According to MS-PBEl, a Mn dopant on a Co site in CoIrLaSi₂ (space group No. 119) (on 1 of 5 sublattice sites) has a DOS within ~0.4 eV of EF of 0.467 states/eV per atom.
According to HSEsol, IrNb (space group No. 51) has a DOS within ~0.4 eV of EF of 0.665 states/eV per atom.
At the r2SCAN meta-GGA level, a Si dopant on a Ga site in rock-salt GaTe (on 1 of 27 sublattice sites) (remark: doubtful) shows a DOS within ~0.4 eV of EF of 0.463 states/eV per atom.
At the BEEF-vdW level, Ni substituting for Pd (next to 1 In, 6 Pd and 7 Ti) in Ti2Pd3In (space group P-3m1) (1 in 18) shows a DOS within ~0.4 eV of EF of 1.026 states/eV per atom.
According to DFT (PBEsol), Ni₃Fe₅B₄ (space group No. 38) has a DOS within ~0.4 eV of EF of 0.812 states/eV per atom, a DOS spin polarization near EF of -23.77 % and a maximum atom-resolved spin moment of 1.845 μ_B.
According to r2SCAN meta-GGA, a neutral Ni vacancy (6-fold site) in CuNi₃La (space group No. 74) (calculated in a cell of 30 atoms) has a DOS within ~0.4 eV of EF of 0.824 states/eV per atom.
At the DFT (PBEsol) level, Ca2CuFeO3S (space group P4/nmm) shows a DOS within ~0.4 eV of EF of 0.351 states/eV per atom, a DOS spin polarization near EF of -61.21 % and a maximum atom-resolved spin moment of 2.996 μ_B. In experiments on Ca2CuFeO3S (P-42m), the ordered moment is 3.78 μB (for Fe, 8 K, neutron powder diffraction).
At the r2SCAN meta-GGA level, a Sc dopant on a Nb site in A15 Nb₃Ge (x_Sc = 4.17%) shows a DOS within ~0.4 eV of EF of 1.001 states/eV per atom.
According to r2SCAN+D3(BJ)-ATM, a Hf dopant on a Sc site (14-fold site) in ZnRh₄Sc₃ (space group No. 166) (on 1 of 12 sublattice sites) has a DOS within ~0.4 eV of EF of 0.281 states/eV per atom.
At the HISS level, a Co dopant on a Pd site (next to 7 Ge and 1 Pd) in Pd₃Ge₄ (space group No. 166) (on 1 of 12 sublattice sites) shows a DOS within ~0.4 eV of EF of 0.277 states/eV per atom.
At the HISS level, Ga₄ZnIr (space group No. 140) shows a DOS within ~0.4 eV of EF of 0.331 states/eV per atom.
According to HSEsol, a neutral Al vacancy (site 1 of 3) in Al₆Ag (space group No. 139) (calculated in a cell of 35 atoms) (remark: doubtful) has a DOS within ~0.4 eV of EF of 0.277 states/eV per atom.
According to SG4, In₃Ni₂ (space group No. 164) has a DOS within ~0.4 eV of EF of 0.352 states/eV per atom.
According to HSE06 hybrid DFT, a Pd dopant on a Ni site in L12 Ni₃Si (on 1 of 24 sublattice sites) has a DOS within ~0.4 eV of EF of 0.402 states/eV per atom.
According to MVS, a neutral N vacancy (site 3 of 5) in Ga6N5As (space group Cm) (24-atom cell) has a DOS within ~0.4 eV of EF of 0.135 states/eV per atom.
According to DFT-LDA, RhCoCu2Al6 (space group P3m1) has a DOS within ~0.4 eV of EF of 0.344 states/eV per atom.